DFT results

| compound | symmetry | functional | result | observed |
|---|---|---|---|---|
| Ba5SrO2Se4 | C2/m | PBEsol | bulk modulus 34 GPa | - |
| MgLa<sub>3</sub>Y<sub>2</sub> | P4/mmm | SevenNet-l3i5 (machine-learned potential) | volume 33.5 Å³ per atom | - |
| omega-phase Zr | - | r2SCAN | volume 23.1 Å³ per atom | Zr (Im-3m): volume = 23.72 Å³/atom (diffraction) |
| HgLaScCd | F-43m | r2SCAN | density of states within about 0.2 eV of the Fermi level 1.192 states/eV per atom; mean Fermi velocity 2.563 10⁵ m/s | - |